Simulation summary

HSE06 hybrid DFT run on ceria (CeO₂), (001) biaxial strain, ε = -1% finished: calculated lowest direct band-gap energy E_dir = 3.795 eV [measured: unstrained CeO2 (fluorite, Fm-3m): smallest direct gap = 3.37 eV (powder, diffuse reflectance)]